Simulation summary

Calculations on Cu(110) under 3% of biaxial tension with r²SCAN+rVV10 yield a work function of 4.50 eV.
With PBEsol, we obtain for Mo/Ir(111) surface alloy with 0.25 ML Mo in the top layer (remark: the added element's arrangement is assumed) a work function of 5.45 eV.
With optB88-vdW//rev-vdW-DF2, we obtain for a (10-10)-oriented surface of VSi<sub>2</sub> (vanadium disilicide) (space group P6<sub>2</sub>22) (outer planes as cut: Si2/Si/V2/Si at depths of 0.0/0.6/1.3/2.0 Å) (remark: not checked against measurements) a work function of 4.58 eV. Experimentally, VSi2 (P6222) has a work function of 3.2 eV (298 K).
Calculations on a (100)-oriented surface of TiSi (titanium monosilicide) (space group Pnma) (outer planes as cut: Si/Si/Ti/Ti at depths of 0.0/0.6/1.4/2.4 Å, axes: 6.5 × 3.6 × 5.0 Å) with optB88-vdW//rev-vdW-DF2 (remark: not checked against measurements) yield a work function of 5.09 eV.
With RPBE, we obtain for θ-TaN(0001), with a full layer of NH in the places of the next N (remark: an idealized termination) a work function of 2.87 eV.
Calculations on Rh<sub>2</sub>Si (101) (space group Pnma) (outer planes as cut: Rh/Si/Rh/Rh at depths of 0.0/0.4/0.6/0.8 Å, axes: 5.5 × 3.9 × 7.4 Å) with r²SCAN+rVV10//rev-vdW-DF2 (remark: not checked against measurements) yield a work function of 4.80 eV.
With optB88-vdW//rev-vdW-DF2, we obtain for AlMo<sub>3</sub> (110) (space group Pm-3n) (outer planes as cut: Mo2/Mo2/Al2/Mo2 at depths of 0.0/0.9/1.8/2.6 Å) (remark: not checked against measurements) a work function of 4.66 eV.
With PBEsol, we obtain for the (1 1 -2 14) surface plane of Ru (ruthenium metal) (space group P6<sub>3</sub>/mmc) (vicinal to (0001), no surface reconstruction) (remark: not checked against measurements) a work function of 4.80 eV.
Calculations on a (010)-oriented surface of HfSi (hafnium monosilicide) (space group Pnma) (axes: 6.9 × 3.8 × 5.2 Å) with RPBE//rev-vdW-DF2 (remark: not checked against measurements) yield a work function of 3.50 eV.
Calculations on a (112)-oriented surface of CuAl<sub>2</sub> (copper dialuminide) (space group I4/mcm) (outer planes as cut: Al/Al/Al2Cu2/Al at depths of 0.0/0.8/1.4/2.1 Å, axes: 6.0 × 6.0 × 4.9 Å) with rev-vdW-DF2 (remark: not checked against measurements) yield a work function of 4.30 eV.
Calculations on a (111)-oriented surface of NiSi (nickel monosilicide) (space group Pnma) (outer planes as cut: Ni/Si/Si/Ni at depths of 0.0/0.1/0.2/0.3 Å, axes: 5.2 × 3.4 × 5.6 Å) with rev-vdW-DF2 (remark: not checked against measurements) yield a work function of 4.90 eV. In the lab, NiSi (Pnma) shows a work function of 4.82 eV.
With r²SCAN+rVV10//rev-vdW-DF2, we obtain for the (211) surface of Rh (space group Fm-3m) (remark: not checked against measurements) a work function of 4.90 eV. Experiment gives Rh (fcc, Fm-3m) a work function of 4.8 eV (photoelectric).
Calculations on a (332)-oriented surface of TiN (titanium mononitride) (space group Fm-3m) (miscut from nitrogen-terminated (111), not reconstructed, second most favorable edge in PBEsol at the middle of the chemical potential range, most undercoordinated atom N with 2 neighbors, 0.33 N atoms per period above the bulk-plus-terrace count) with LDA on rescaled PBEsol geometries (remark: not checked against measurements) yield a work function of 7.40 eV. Experimentally, TiN (Fm-3m) has a work function of 3.74 eV (approximate value).
Calculations on a (111)-oriented surface of NiAl (nickel monoaluminide) (space group Pm-3m) (stepped cleavage, 16.5 Å slab model with lateral cell dimensions of 4.05 × 7.01 Å) with r2SCAN yield a work function of 4.51 eV. As measured, NiAl (Pm-3m) has a work function of 4.8 eV (single crystal, (110) face).
With PBEsol, we obtain for the (2 1 -1) surface of MoSi2 (C11b structure, unreconstructed, vicinal to (110), lowest-energy edge termination in PBEsol at midway chemical potentials, whose least coordinated atom is Si with 5 neighbours, stoichiometric) (remark: not checked against measurements) a work function of 4.52 eV.
Calculations on a (110)-oriented surface of Ni<sub>2</sub>Si (dinickel silicide) (space group Pnma) (outer planes as cut: Ni/Ni/Ni/Si at depths of 0.0/0.2/0.6/0.8 Å, axes: 5.0 × 3.7 × 7.0 Å) with RPBE//rev-vdW-DF2 (remark: not checked against measurements) yield a work function of 4.44 eV. In experiments on Ni2Si (Pnma), the work function is 4.79 eV (polycrystal).
With LDA on rescaled PBEsol geometries, we obtain for the (7 7 -2) surface of Mo (space group Im-3m) (unreconstructed, vicinal to (110)) (remark: not checked against measurements) a work function of 4.58 eV.
Calculations on Co/Al(111) surface alloy with 0.25 ML Co in the top layer with RPBE (remark: the clean slab's structure differs between functionals; the added element's arrangement is assumed) yield a work function of 3.90 eV.
With rev-vdW-DF2, we obtain for Al<sub>5</sub>W (0001) (space group P6<sub>3</sub>22) (outer planes as cut: Al2W/Al3/Al2W/Al3 at depths of 0.0/2.2/4.4/6.6 Å) (remark: not checked against measurements) a work function of 4.44 eV.
With r2SCAN, we obtain for a (311)-oriented surface of Si (elemental silicon) (space group Fd-3m) (18.0 Å slab model cut between planes separated by 0.41 Å, atomic positions optimized in a (1×1) cell) a work function of 4.28 eV. In the lab, Si (phase not stated) shows a work function of 4.85 eV (clean surface in vacuum).
Calculations on a (101)-oriented surface of PtSi (platinum monosilicide) (space group Pnma) (outer planes as cut: Pt/Pt/Pt2/Si at depths of 0.0/0.1/1.6/1.8 Å, axes: 5.7 × 3.6 × 6.0 Å) with rev-vdW-DF2 (remark: not checked against measurements) yield a work function of 4.82 eV. As measured, PtSi (Pnma) has a work function of 5.4 eV (300 K).
With optB88-vdW//rev-vdW-DF2, we obtain for the (110) surface of RuSi (space group Pm-3m) (remark: not checked against measurements) a work function of 5.15 eV.
Calculations on AlPd (201) (space group P2<sub>1</sub>3) (outer planes as cut: Al/Al/Al/Al at depths of 0.0/0.3/0.7/1.0 Å) with optB88-vdW//rev-vdW-DF2 (remark: not checked against measurements) yield a work function of 4.27 eV.
With RPBE on rescaled PBEsol geometries, we obtain for the (9 9 -2) surface plane of W (wolfram) (space group Im-3m) (vicinal to (110), no surface reconstruction) (remark: not checked against measurements) a work function of 4.46 eV.
Calculations on a (102)-oriented surface of Al<sub>3</sub>Ti (titanium trialuminide) (space group I4/mmm) (axes: 3.8 × 3.8 × 8.6 Å) with rev-vdW-DF2 (remark: not checked against measurements) yield a work function of 4.16 eV.
With rev-vdW-DF2, we obtain for the (110) surface of Pt2Si (space group I4/mmm) (outer planes as cut: Pt2/Si/Pt2/Si at depths of 0.0/1.4/2.8/4.2 Å, axes: 4.0 × 4.0 × 6.0 Å) (remark: not checked against measurements) a work function of 5.58 eV. Experimentally, Pt2Si (I4/mmm) has a work function of 5.6 eV (approximate mid-value of reported values).
With RPBE//rev-vdW-DF2, we obtain for a (211)-oriented surface of VAl<sub>3</sub> (vanadium trialuminide) (space group I4/mmm) (outer planes as cut: Al/Al/Al/V at depths of 0.0/0.4/0.8/1.2 Å, axes: 3.8 × 3.8 × 8.3 Å) (remark: not checked against measurements) a work function of 4.14 eV.
Calculations on a (210)-oriented surface of WSi<sub>2</sub> (tungsten silicide) (C11b structure, unreconstructed, vicinal to (110)) with LDA on rescaled PBEsol geometries (remark: not checked against measurements) yield a work function of 4.88 eV.
Calculations on a (111)-oriented surface of Al<sub>3</sub>Sc (scandium trialuminide) (space group Pm-3m) with optB88-vdW//rev-vdW-DF2 (remark: not checked against measurements) yield a work function of 4.44 eV.
Calculations on a (553)-oriented surface of NiSi<sub>2</sub> (nickel disilicide) (fluorite structure, unreconstructed, terrace ending in a whole Si-Ni-Si layer, vicinal to (111), second lowest-energy edge termination in PBEsol at midway chemical potentials, whose least coordinated atom is Ni with 4 neighbours, with 1 fewer Si atom per period than the crystal and its terraces would have) with LDA on rescaled PBEsol geometries (remark: not checked against measurements) yield a work function of 4.85 eV.
With r²SCAN+rVV10, we obtain for Sb/Co(0001) surface alloy with 0.25 ML Sb in the top layer (remark: the added element's arrangement is assumed) a work function of 4.52 eV.
With r²SCAN+rVV10, we obtain for Ni(111) single-crystal surface a work function of 4.98 eV.